Calculated properties

| Compound | Space group | Case | Theory | Remark | Result | observed |
|---|---|---|---|---|---|---|
| uncovered (0001) face of ruthenium | - | S atom (bonded to H and C, and to 2 Ru of the surface) of intact adsorbed MeSH, coverage 0.99 × 10¹⁴ cm⁻² | PBEsol ΔSCF on r2SCAN+rVV10 geometries | not checked against measurements; at best metastable, as a reacted form is lower | core-level S 2p3/2 binding-energy shift (relative to S bonded to H and C in gaseous MeSH, after adding the adsorbate-free surface's work function) -0.21 eV | - |
| cobalt (Co) | P63/mmc, #194 | free-standing wire, 1.05 nm across and running along [0001],, periodic cell of 33 atoms, current parallel to the wire, at 300 K | PBEsol | not checked against measurements; a lower magnetic state may have been missed; the k-mesh may miscount a channel | ballistic conductance 9.28 G₀; ballistic conductance per unit area 0.836 ×10¹⁵ S/m²; per-area ballistic conductance ratio (G/A)/(G/A)_bulk 0.603; σ/σ_bulk in the constant relaxation time approximation with τ = τ_bulk 0.504; percentage of ballistic conductance carried by majority-spin electrons 40 % | - |
| the gas-phase reaction vtms → SiH(CH3)3 + C2H2 | - | vtms: vinyltrimethylsilane, SiC5H12 | RPBE//PBE0-D3(BJ) | not checked against measurements | ΔH_rxn at 298 K 160.2 kJ mol⁻¹ | - |
| aqueous reaction Si(NH2)F2-NHSiH3 + HF2⁻ (Si–N scission, SiN_x cluster model) | - | associative pathway, 3 additional explicit waters, etchant concentration 1 mol/L | ωB97M-V/C-PCM//B3LYP-D4 | this method missed its lab check; no saddle was found, so a constrained structure stands in for it | free energy of the third transition state (Si-N bond breaking) with respect to the isolated reactants at 25 °C 25.8 kJ mol⁻¹ | - |
| Si(111), with one H on each top Si atom | - | etch step (*Si)SiHCl2 + HF(g) + H2O(g) → *SiH + H2O(g) + SiHCl2F(g) (HF breaking the last Si-Si back bond, with H2O as the proton's relay), 1.15 nm² cell | r2SCAN+rVV10 | - | lower bound for the imaginary wavenumber at the transition state 694 cm^-1 | - |
| Ru adatom on free-standing 1H-MoSe2 monolayer with a MoSe_3 vacancy cut from the upper face, one Mo removed with three of its Se neighbours | - | at the saddle point for penetration through the sheet | r2SCAN+rVV10 | - | Δz from the sheet mid-plane (positive upward) -0.13 angstrom; Bader effective charge of Ru, positive for electron loss 0.09 e; Hirshfeld spin population of Ru, N↑ − N↓ 0.75 μ_B; net spin magnetization 0 μ_B; nearest-neighbour Ru–Se distance 2.32 angstrom; nearest-neighbour Ru–Mo distance 2.58 angstrom | - |
| InGaZnO4 | P2/m | Al on Ga's site next to interstitial F, Ga and Zn ordered in rows, charge +2, spin 3/2, about C1 symmetry, nucleus: F with 1 Al at 1.84 Å and 2 Zn at 2.01 to 2.03 Å, part of the defect, 2.28 Å from the atom with the most spin | r2SCAN on HSE06 geometries | - | local spin population from Voronoi analysis 0.028 electrons | - |
| nickel monoaluminide (NiAl) | Pm-3m, #221 | (111)-oriented surface, outer planes as cut: Al/Ni/Al/Ni at depths of 0.0/0.8/1.7/2.5 Å | r2SCAN+rVV10//rev-vdW-DF2 | not checked against measurements | work function 4.45 eV | NiAl (CsCl structure (B2), Pm-3m): work function 4.81 eV ((110) face, photoemission low-energy cutoff) |
| MoO2I* → MoOI* + O* on Mo(110) precovered with 6.2 O/nm² | - | 1.12 nm² surface supercell | optB88-vdW//rev-vdW-DF2 | the same calculation in rev-vdW-DF2 missed its lab check on clean surfaces' barriers; the layer rearranges into a higher form than its reference, and a lower one may exist; the clean surface's value is doubtful | change in transition-state energy from the clean surface, with both energies relative to the gas 1.72 eV | - |
| SrPtSn | Pnma, #62 | r²SCAN geometry, b < a < c setting | LAK + Boltzmann transport with a constant mean free path | the same calculation in r2SCAN missed its lab check; the mean Hall coefficient's sign depends on the scattering that is assumed | ordinary Hall effect (OHE) coefficient in a weak a-axis magnetic field at 295 K (negative for electrons) 1.95 ×10⁻¹⁰ m³/C; ordinary RH (B ∥ b, B → 0, 295 K) -1.94 ×10⁻¹⁰ m³/C; normal Hall coefficient at 295 K in a weak magnetic field parallel to c (negative for n-type conduction) -0.533 ×10⁻¹⁰ m³/C; direction-averaged ordinary low-field Hall coefficient RH at 295 K (negative for electrons) -0.175 ×10⁻¹⁰ m³/C | - |
| Si27C18O45H54 model of porous organosilicate glass (SiCOH) with two methyls for every three silicon atoms | - | reaction Si-O + HBr → Si-Br + H-O of one molecule with one Si-O bond, site selected as typical, Si–O distance 1.61 Å, first shell of 4 O for the attacked Si and 2 Si for the leaving O, Si–O–Si = 143° | rev-vdW-DF2 on r2SCAN+rVV10 geometries | barely checked against measurements; the glass is a bond-switching model; probably about 0.2 eV too low, to judge by coupled cluster on molecules; the highest of 2 saddles | transition-state energy relative to the gas-phase molecule and pristine glass 1.22 eV; activation energy Ea from the lowest-energy pre-reaction state at the bond 1.59 eV | - |
| gas-phase reaction GaF3 + NH3 → GaF2(NH2) + HF | - | - | CCSD(T)//PBE0-D3(BJ) | not checked against measurements | heat of reaction at 298 K (ΔH, negative if exothermic) 13.8 kJ mol⁻¹ | - |
| HfCuSiAs | P4/nmm | r2SCAN structure | PBEsol + Boltzmann transport with a constant mean free path | the same calculation in r2SCAN missed its lab check; a component's sign depends on the scattering that is assumed; so anisotropic that a polycrystal's value can lie far from the mean | ordinary Hall effect (OHE) coefficient in a weak a-axis magnetic field at 295 K (negative for electrons) -9.41 ×10⁻¹⁰ m³/C; normal Hall coefficient at 295 K in a weak magnetic field parallel to c (negative for n-type conduction) -0.993 ×10⁻¹⁰ m³/C; direction-averaged ordinary low-field Hall coefficient RH at 295 K (negative for electrons) -6.60 ×10⁻¹⁰ m³/C | - |
| amorphous 10:1:1 indium-gallium-zinc oxide | - | O atom (bonded to 3 In; to 4 In without the defect; 1.43 Å from the defect) at interstitial H (charge +1; as a hydroxyl; nearest metals In at 2.5 Å, In at 2.6 Å, In at 2.8 Å, In at 2.9 Å and In at 2.9 Å) | HSE06 on r2SCAN geometries | such values missed their lab check; a learned potential made the glass; the structure isn't a minimum in HSE06; includes a lasting rearrangement of the glass | ¹⁷O NMR quadrupolar coupling parameter C_Q -2.28 MHz | - |
| gas-phase reaction Fe(vtms)(CO)4 → Fe(CO)4 + SiMe3(vinyl) | - | vtms: vinyltrimethylsilane | a collision-limit estimate on PBE0-D3(BJ) | not checked against measurements; a ground state's spin is unsure | upper limit of log10 k∞ (k∞ in s⁻¹) at 200 °C 8.4; upper limit of log10 k∞ (k∞ in s⁻¹) at 300 °C 10.6; upper limit of log10 k∞ (k∞ in s⁻¹) at 400 °C 12.2 | - |
| bare CoSi2(111), ending in a Si-Co-Si trilayer | - | surface Co atom (bonded to H and 7 Si; 0.6 Å below the adsorbate-free surface's top heavy atom) beside reacted H2S (split into SH (on Co and Si) and H (on Co)), coverage 0.91 per nm² | PBEsol ΔSCF on r2SCAN+rVV10 geometries | its lab check passed, but had no case like this; other products may be lower | ΔBE(Co 2p3/2) vs. the substrate peak -0.01 eV | - |